First-principles data

compound; space group; system; theory; result; experiment
In4As3P; P-43m; -; DFT-PBE; "density 5.150 g/cm³; mean distance to the nearest neighbour 2.632 Å; lattice constant a 6.132 Å; mean distance from the In site to its 4 nearest neighbours 2.655 Å"; -
Hf2Ba3Te7; I4/mmm; -; DFT-PBEsol; "density 6.464 g/cm³; mean distance to the nearest neighbour 2.973 Å; lattice constant a 5.527 Å; lattice constant c 27.96 Å; mean distance from the Hf site to its 6 nearest neighbours 2.802 Å"; -
Ti2SrCaO6; P4mm; -; DFT-PBEsol; "density 4.547 g/cm³; mean distance to the nearest neighbour 2.032 Å; lattice constant a 3.861 Å; lattice constant c 7.824 Å; mean distance from the Ca site to its 12 nearest neighbours 2.730 Å"; -
Pb2ScSbO6; P4/mmm; P4/mmm site ordering, fraction of unlike pairs = 33%; DFT-r2SCAN; "density 8.424 g/cm³; mean distance to the nearest neighbour 2.136 Å"; -
R8 Sn; -; -; DFT-PBEsol; "density 6.524 g/cm³; mean distance to the nearest neighbour 2.849 Å; lattice constant a 11.28 Å; lattice constant c 6.580 Å; shortest distance from Sn to another atom 2.849 Å"; Sn (β (white), I41/amd): density = 7.31 g/cm³ (293 K)
AlSc3O6; R3; -; DFT-PBE; "density 3.867 g/cm³; mean distance to the nearest neighbour 1.990 Å; lattice constant a 5.238 Å; lattice constant c 13.98 Å; mean distance from the Al site to its 6 nearest neighbours 1.964 Å"; -
NbY; R-3m; -; DFT-PBEsol; "density 6.758 g/cm³; mean distance to the nearest neighbour 3.155 Å; lattice constant a 3.155 Å; lattice constant c 15.55 Å; shortest distance from Nb to another atom 3.155 Å"; -
Bi2CuO4; I4/mmm; -; DFT-PBE; "density 9.149 g/cm³; mean distance to the nearest neighbour 2.199 Å; lattice constant a 3.969 Å; lattice constant c 12.57 Å; mean distance from the Bi site to its 4 nearest neighbours 2.361 Å"; Bi2CuO4 (P4/ncc): density = 8.56 g/cm³
hcp Cd; P63/mmc; -; DFT-PBEsol; "density 8.843 g/cm³; mean distance to the nearest neighbour 2.941 Å; lattice constant a 2.941 Å; lattice constant c 5.637 Å; mean distance from the Cd site to its 12 nearest neighbours 3.116 Å"; density = 8650 kg/m³, or 8.65 g/cm³ (hcp, 293 K), a = 2.973, c = 5.605 Å (hcp, 293 K)
ZrSn2S6; P-3m1; -; PBE+D3(BJ); "density 4.320 g/cm³; mean distance to the nearest neighbour 2.573 Å; lattice constant a 3.656 Å; lattice constant c 17.30 Å; mean distance from the Zr site to its 6 nearest neighbours 2.562 Å"; -
Hf2N2O; Cc; -; DFT-PBE; "density 10.51 g/cm³; mean distance to the nearest neighbour 2.057 Å; lattice constant a 9.373 Å; lattice constant b 5.526 Å; lattice constant c 5.853 Å; β of the conventional cell 123.3 °"; -
Zn2SSe; R3m; -; DFT-r2SCAN; "density 4.756 g/cm³; mean distance to the nearest neighbour 2.362 Å; lattice constant a 3.906 Å; lattice constant c 19.16 Å; shortest distance from Zn to another atom 2.329 Å"; -
Be2Ge; Fm-3m; ε_biax = +0.75% in the (110) plane; DFT-PBEsol; "density 3.925 g/cm³; mean distance to the nearest neighbour 2.314 Å; shortest distance from Be to its first shell of neighbours 2.314 Å; longest distance from Be to its first shell of neighbours 2.322 Å; strain normal to the (110) plane -0.397 %"; -
W2Ta2Se5Te3; P3m1; -; rev-vdW-DF2; "density 8.988 g/cm³; mean distance to the nearest neighbour 2.627 Å; lattice constant a 3.468 Å; lattice constant c 26.73 Å; mean distance from the Ta site to its 6 nearest neighbours 2.647 Å"; -
marcasite FeS2; -; -; DFT-PBEsol; "density 5.103 g/cm³; mean distance to the nearest neighbour 2.195 Å; lattice constant a 4.371 Å; lattice constant b 5.338 Å; lattice constant c 3.347 Å; mean distance from the S site to its 4 nearest neighbours 2.216 Å"; density = 4.89 g/cm³ (marcasite), a = 4.447, b = 5.429, c = 3.385 Å (marcasite, single crystal, 160 K, Pnnm setting, single-crystal X-ray diffraction, on the paper's own axes)
CrHfCN; P3m1; -; DFT-PBEsol; "density 10.69 g/cm³; mean distance to the nearest neighbour 2.107 Å; lattice constant a 2.888 Å; lattice constant c 5.516 Å; mean distance from the Cr site to its 6 nearest neighbours 2.061 Å"; -
normal spinel TiMg2O4; Fd-3m; -; DFT-PBE; "density 3.520 g/cm³; mean distance to the nearest neighbour 1.924 Å; lattice constant a 8.461 Å; mean distance from the Ti site to its 4 nearest neighbours 1.852 Å"; density = 3.53 g/cm³ (spinel, X-ray density), a = 8.44 Å (spinel, inverse spinel)
4H-ZnSe; P63mc; -; DFT-PBE; "density 5.069 g/cm³; mean distance to the nearest neighbour 2.485 Å; lattice constant a 4.055 Å; lattice constant c 13.28 Å; mean distance from the Se site to its 4 nearest neighbours 2.486 Å"; ZnSe (F-43m): density = 5.27 g/cm³ (Irtran 4)
InAlAsSb; Pm; -; DFT-PBEsol; "density 4.950 g/cm³; mean distance to the nearest neighbour 2.572 Å; lattice constant a 7.470 Å; lattice constant b 4.309 Å; lattice constant c 7.480 Å; β of the conventional cell 109.4 °"; -
BaSrHf2O6; R3m; -; DFT-PBEsol; "density 8.037 g/cm³; mean distance to the nearest neighbour 2.230 Å; lattice constant a 5.829 Å; lattice constant c 14.28 Å; mean distance from the Hf site to its 6 nearest neighbours 2.061 Å"; -
Li3Cu3NAs; Pmmm; -; DFT-PBE; "density 3.054 g/cm³; mean distance to the nearest neighbour 2.070 Å; lattice constant a 4.324 Å; lattice constant b 4.618 Å; lattice constant c 8.181 Å; mean distance from the Li site to its 2 nearest neighbours 2.260 Å"; -
CuCo; Imma; -; DFT-PBEsol; "density 9.281 g/cm³; mean distance to the nearest neighbour 2.485 Å; lattice constant a 5.001 Å; lattice constant b 6.963 Å; lattice constant c 5.035 Å"; -
SnZnO2; P4mm; -; r2SCAN+rVV10; "density 5.406 g/cm³; mean distance to the nearest neighbour 2.050 Å; lattice constant a 3.827 Å; lattice constant c 4.532 Å; mean distance from the Zn site to its 4 nearest neighbours 1.999 Å"; -
Mn3Cu3PSb2; P3m1; -; DFT-PBEsol; "density 6.982 g/cm³; mean distance to the nearest neighbour 2.465 Å; lattice constant a 4.138 Å; lattice constant c 10.10 Å; mean distance from the P site to its 4 nearest neighbours 2.454 Å"; -